Calculations on AgCd2InSe4 (I-42m) with r2SCAN+rVV10 yield an atomic volume of 28.0 Å³/atom.
Calculations on the (110) surface of half-Heusler MgPdSb (F-43m) with r2SCAN+rVV10 yield a surface energy of 1.13 J m-2.
Calculations on calcite-type ferric borate with r2SCAN+U (on a learned potential's structures, which DFT didn't relax again where its forces were small, with any size correction from that potential's own relaxations) yield a diffusion barrier of oxygen vacancies along the easiest route of 1.01 eV.
Calculations on Zr on Pa's site in Li3PaS4 (P2/c) with r2SCAN, against HSE06's band edges yield a donor transition level below the conduction band minimum of 1.86 eV, an energy of the defect's acceptor level (E_VBM = 0) of 0.91 eV, a defect PL peak position of 1.37 eV and a classical capture barrier of 0.56 eV.
Calculations on a CuAsTe(100) slab (Pnma) with r2SCAN+rVV10 yield a work function of 4.46 eV.
With r2SCAN, we obtain for Sr8Pa3IrF44 (P1) (remark: the magnetic order is undecided) a magnetic moment of 0.04 μ_B/atom.
With DD-RSH-CAM with spin-orbit coupling, we obtain for SrZrO3 (Pnma) a calculated energy band gap of 6.60 eV.
With a model fitted to full electron-phonon transport (PBEsol, on bands fitted to HSE06's, with spin-orbit coupling), we obtain for BeGeAs2 (I-42d) (carriers: holes) an optimised power factor S²σ for hole doping (directional mean, model calibrated on full matrix elements) of 34 μW/(cm K²).
With r2SCAN+U, we obtain for cobalt blue (CoAl2O4) (remark: without LO-TO splitting) a maximum zone-center phonon frequency (no LO-TO splitting) of 785 cm-1. Measurements on it find a highest zone-centre phonon of 755 cm⁻¹ (single crystal, Raman).
With r2SCAN+rVV10, we obtain for PrPt5 (P6/mmm) a bulk modulus B of 208 GPa.
With r2SCAN+rVV10, we obtain for Mg3Te2Se (Cmc21) a volumetric mass density of 3.67 g/cm³, an energy relative to competing phases of 13 meV atom⁻¹ and a cohesive energy of the solid of 3.36 eV atom⁻¹.
With G0W0 with the Bethe-Salpeter equation (from r2SCAN), we obtain for potassium fluorohafnate (C2/c) (remark: estimated for the indirect exciton, with the direct one at 8.34 eV) a calculated Eg^opt (G0W0+BSE) of 8.20 eV.
Calculations on a cubic scandium dodecaboride(110) slab with r2SCAN+rVV10 yield a work function of 4.05 eV.
With r2SCAN+rVV10, we obtain for GeW17Se36 (P-6m2) an enthalpy of formation of -0.54 eV atom⁻¹.
Calculations on a V4Ga2N(100) slab (I41/amd) with r2SCAN+rVV10 yield a work function of 4.35 eV.
With r2SCANh, we obtain for Er3Cu3Sb4 (I-43d) an atomic volume of 21.3 Å³/atom.